We ran r²SCAN on MnP-type WP [Pnma] and found that its volume is 14.5 Å³/atom. In the lab, it shows a volume of 14.39 Å³/atom (diffraction).
When ottemannite S₃Sn₂ is calculated with strained cells' levels (r2SCAN, without spin-orbit coupling), the electrons' deformation potential is 2.1 eV.
When KLaS2 [R-3m] is calculated with HSE06, the calculated band gap is 3.48 eV. When KLaS2 (R-3m) is measured, the band gap is 3.82 eV (doped, band edge in photoluminescence excitation).
We ran r2SCAN+rVV10 on Pb4La2O7 [P-1] and found that its shear modulus is 17 GPa and its Young's modulus is 44 GPa.
We ran GGA-PBEsol on CuSb₃Ti₂ [P-4m2, No. 115] and found that its shear modulus is 58 GPa and its Young's modulus is 146 GPa.
We ran GGA-PBEsol on GeLa₄SbTe₂ [P2/m, No. 10] and found that its magnetic moment is 0.00 μB/atom.
When Al₃NZr₅ [P6₃/mcm, No. 193] is calculated with r²SCAN, the volume is 18.4 Å³/atom.
We ran DD-r2SCANH with spin-orbit coupling on stannite CuInSe₄Zn₂ and found that its excess of the least direct gap over the band gap by DD-r2SCANH is 0.00 eV.
We ran strained cells' stresses (r2SCAN) on InS₆Sc₃ [C2/c, No. 15] (temperature: 900, bands: hse06, carriers: holes, doping: 19) and found that its longitudinal modulus, as AMSET was given it is 103 GPa.
When InY₂ [P6₃/mmc, No. 194] (wavelength: 633, thickness: 10) is calculated with r²SCAN, the least plasma energy over polarisations is 2.34 eV, the ratio of the second-greatest to the greatest of the three principal plasma energies is 0.60, the reflectance at 633 nm is 47 %, the plasmonic quality −ε1/ε2 at 633 nm is 0.04, the lightness L* is 72 and the redness a* is 1.
When the (100) surface of Fe13Si2 [P-1] is calculated with r²SCAN, the surface energy is 2.40 J/m2.
We ran r2SCAN+rVV10 on Gd3AlO [Pm-3m] and found that its calculated band gap is 0.00 eV.
We ran HSE06+D3 on ClHOZn [P6₃mc, No. 186] (remark: with a line 92% as strong at 768 cm⁻¹) and found that its frequency of the strongest infrared line in HSE06 is 3744 cm⁻¹.
When InO₁₉Ta₇ [P-6c2, No. 188] is calculated with HSE06, the calculated least direct gap is 3.70 eV.
We ran r2SCAN+rVV10 on the (113) surface of HgMg₄S₅ [C2/m, No. 12] and found that its ionization potential is 5.79 eV.
When CuMo₂O₇ [P2/c, No. 13] is calculated with r2SCAN+U, the shear modulus is 18 GPa and the Young's modulus is 46 GPa.